{"formula": "CaF2-type nickel disilicide", "case": "biaxially strained by -1.5% in the (110) plane", "xc": "r2SCAN meta-GGA", "density of states within about 0.2 eV of the Fermi energy [states/eV per atom]": 0.270, "Fermi velocity averaged over the Fermi surface [10⁵ m/s]": 6.455, "orientationally averaged unscreened plasma frequency [eV]": 5.364, "ρ_0λ averaged over transport directions [10⁻¹⁶ Ω m²]": 13.62, "strain-induced change in total energy [meV per atom]": 5.652, "half-trace of the in-plane stress tensor (compression negative) [GPa]": -4.585, "measured": "unstrained NiSi2 (Fm-3m): plasma energy 4.6 eV"}
{"formula": "TaAgZnIn intermetallic", "sg": "P4mm", "xc": "HISS", "density of states within about 0.2 eV of the Fermi energy [states/eV per atom]": 0.258, "Fermi velocity averaged over the Fermi surface [10⁵ m/s]": 6.638}